DFT results

We ran diffusion Monte Carlo on cohesion (with LDA's fixed nodes) on La$_2$CCl$_2$ (R$\bar{3}$m, No. 166) and found that its E$_{coh}$ (DMC) is 5.51 eV per atom. We ran DFT-HSE06 on Rb$_2$PtBr$_6$ (P$\bar{3}$m1, No. 164) and found that its theoretical smallest direct band-gap energy E$_g$,dir is 2.37 eV and its theoretical SOC-corrected band gap is 2.24 eV. When Na5LiO3 (C2/m) is calculated with DFT-PBE, the average volume per atom is 13.7 Å^3/atom. When SnSe (P$\bar{3}$m1, No. 164) (treated as non-magnetic) is calculated with DFT-PBE, the theoretical density is 4.60 g/cc and the E$_{coh}$ per atom is 3.29 eV per atom. As measured, SnSe (Pnma) has a cohesive energy of 619 kJ/mol (heats of formation). As measured, SnSe (orthorhombic distorted rock salt, Pnma) has a density of 6.18 g/cm³ (300 K). When Mn$_2$O$_3$(OH) (C2/m, No. 12) is calculated with r2SCAN+U, the heat of formation is -1.75 eV per atom. When Mn$_2$(SO$_4$)(OH)$_2$ (C2/c, No. 15) is calculated with r2SCAN+U+rVV10, the heat of formation is -1.69 eV per atom. When BiAuOI$_2$ (Cmme, No. 67) is calculated with DFT-HSE06, the theoretical band gap is 0.50 eV. We ran r2SCAN+U on CaNiF5 (C2/m) and found that its average volume per atom is 13.1 Å^3/atom. When Cr2NbO6 (P21) is calculated with r2SCAN+U, the net magnetization is 0.56 μB per atom. When AgNiF$_4$ (P2$_1$/c, No. 14) is calculated with DFT-HSE06, the average volume per atom is 12.8 Å^3/atom. When V$_2$Mn$_2$AlC$_3$ (P6$_3$/mmc, No. 194) is calculated with DFT-PBEsol, the theoretical density is 5.84 g/cc and the total density of states (TDOS) at E$_F$ is 0.22 per eV per atom. We ran DFT-PBE on alpha-NaOH (Cmcm) and found that its shear modulus G is 14.5 GPa and its Young's modulus is 35 GPa. When Ti$_6$Hg$_2$B (P$\bar{3}$m1, No. 164) is calculated with DFT-r2SCAN, the theoretical density is 7.70 g/cc, the energy above the convex hull of competing phases is 102 meV atom⁻¹, the E$_{coh}$ per atom is 4.11 eV per atom and the total density of states (TDOS) at E$_F$ is 0.61 per eV per atom. We ran HSEsol on RbPt$_2$S$_2$ (P$\bar{6}$m2, No. 187) and found that its heat of formation is -0.70 eV per atom. We ran DFT-r2SCAN on LuCd2Al (Fm-3m) and found that its shear modulus G is 18 GPa and its Young's modulus is 50 GPa. We ran r2SCAN+U on α-FeF$_3$ and found that its theoretical density is 3.65 g/cc. As measured, it has a density of 3.52 g/cm³ (D0_12). We ran DFT-r2SCAN on UOsB$_4$ (Pbam, No. 55) (remark: the magnetic order is undecided) and found that its net magnetization is 0.00 μB per atom. We ran r2SCAN+U on MnCrO4 (P1) (remark: the magnetic order is undecided) and found that its max. atomic moment is 2.77 μ_B, its magnetic polarization J is 1.01 T and its energy of the lowest non-ferromagnetic order relative to the ferromagnetic state is 1 meV per magnetic atom. Measurements on Mn0.5Cr0.5O2 (alloy, orthorhombically distorted rutile, CaCl2 type, Pnnm) find a saturation moment per atom of 0.107 μB. When RbNbO$_2$S (P4mm, No. 99) is calculated with r2SCAN+rVV10, the net magnetization is 0.00 μB per atom. When LiSrVO$_4$ (Cc, No. 9) is calculated with DFT-HSE06, the theoretical smallest direct band-gap energy E$_g$,dir is 5.64 eV. When Li$_2$CuF$_4$ (P2/c, No. 13) is calculated with DFT-r2SCAN, the theoretical density is 3.58 g/cc, the energy above the convex hull of competing phases is 64 meV atom⁻¹ and the E$_{coh}$ per atom is 4.04 eV per atom. When LuOBr (P4/nmm) is calculated with vdW-DF3-opt2, the net magnetization is 0.00 μB per atom. When LiBaAsP6 (P21/m) is calculated with DFT-HSE06, the theoretical smallest direct band-gap energy E$_g$,dir is 2.23 eV. When BiB$_3$O$_6$ (C2, No. 5) is calculated with r2SCAN+rVV10, the average volume per atom is 10.8 Å^3/atom. When it is measured, the volume is 11.13 Å³/atom (diffraction).